compound	space group	measured	method	remark	result
BaLa$_2$In$_2$Se$_7$	#55	-	rVV10	-	lattice constant a 12.314 angstrom; cell parameter along the b axis 13.162 angstrom; lattice constant c 4.256 angstrom
spinel ZnCo$_2$O$_4$	-	ZnCo2O4 (spinel, Fd-3m): highest zone-centre phonon = 686.31 cm⁻¹ (A1g, highest Raman mode, cation-disordered electrodeposited film, Raman spectroscopy)	AM05	without LO-TO splitting	top zone-centre optical mode 692 1/cm
Ru$_2$TiSi	#225	a = 5.96 Å (L2_1, powder, XRD Rietveld refinement)	vdW-DF2	-	lattice constant a 6.119 angstrom
Mo$_2$S$_3$	#11	-	DFT-PBEsol	-	theoretical band-gap energy 0.0 eV
stibnite Sb2S3	Pnma	bulk modulus = 26.9 GPa (pressure-volume equation of state)	PBE0	-	B$_0$ 17 GPa
Co$_2$MnSn	#225	a = 5.985 Å (D0_3)	PBE0	-	lattice constant a 6.154 angstrom
rock-salt ScN	#225	volume = 11.39 Å³/atom (diffraction)	r²SCAN+rVV10	-	volume 11 Å³ per atom
GdFeO3-type YTiO$_3$	-	a = 5.69, b = 7.583, c = 5.318 Å (127 K, diffraction, on the paper's own axes)	LAK	-	lattice constant a 5.760 angstrom; cell parameter along the b axis 7.662 angstrom; lattice constant c 5.361 angstrom